Computed values

[vdW-DF-cx] alpha-V2O5 (Pmmn): lattice constant a = 3.542 Å, unit-cell edge length b = 11.572 Å, lattice parameter c = 4.339 Å; vs measured: a = 11.493, b = 3.562, c = 4.369 Å (powder X-ray diffraction, on the paper's own axes)
[AM05] Mn15Si26 (I-42d): formation energy = -0.60 eV atom⁻¹
[G0W0 and the Bethe-Salpeter equation, for the lowest exciton, which may be dark or indirect] cubic thallium tantalum sulfide Tl3TaS4 (I-43m), based on the r²SCAN-rVV10 crystal structure: calculated optical band gap = 3.46 eV; vs measured: band gap = 2.6 eV
[vdW-DF2] α-As2Te3 (C2/m): formation energy = 0.02 eV atom⁻¹; vs measured: formation enthalpy = -9 kcal/mol (298 K)
[HSE06] rhombohedral K3B6O10Br (R3m): calculated band gap E_g = 6.64 eV
[vdW-DF-cx] monoclinic Li(H2SeO3)(HSeO3) (Pc): formation energy = -1.09 eV atom⁻¹; vs measured: formation enthalpy = -1371.7 kJ/mol, or -1.1847 eV/atom (single crystal, 298.15 K, solution calorimetry)
[r²SCAN] rocksalt EuSe: volume = 28.5 Å³/atom; vs measured: volume = 29.66 Å³/atom (diffraction)
[r2SCAN-L] rocksalt NbC: long-wavelength transverse optical (TO) phonon frequency = 506 cm-1; vs measured: zone-centre TO phonon = 17 THz, or 567 cm⁻¹ (zone-centre optical mode, TO and LO not distinguished)
[PBE+D3] kesterite Cu2ZnGeS4 (I-4): volume = 18.4 Å³/atom
[PBEsol] tetragonal RuIn3 intermetallic (P42/mnm): formation energy = -0.15 eV atom⁻¹
[optB86b-vdW] rhombohedral Zn2GeO4 (R-3): volume = 13.5 Å³/atom; vs measured: volume = 13.41 Å³/atom (diffraction)
[vdW-DF3-opt2] tetragonal barium manganese phosphide BaMn2P2 (I4/mmm): formation energy = -0.83 eV atom⁻¹
[revPBE+D3] orthorhombic potassium vanadium oxide KV4O10 (Cmcm) (remark: in its own antiferromagnetic order): net magnetic moment μ = 0.00 μ_B/atom
[r²SCAN] trigonal platinum selenide PtSe2 (P-3m1): lattice constant a = 3.721 Å, lattice parameter c = 5.793 Å; vs measured: a = 3.724, c = 5.062 Å (trigonal, C6)
[revPBE+D3] rhombohedral tungsten chloride WCl6 (R-3): lattice constant a = 6.057 Å, lattice parameter c = 16.693 Å; vs measured: a = 6.088, c = 16.68 Å (α)
[LDA] diamond cubic Si (Fd-3m): maximum phonon frequency at Γ with the non-analytical term correction = 514 cm-1; vs measured: zone-centre LO phonon = 508 cm⁻¹ (300 K)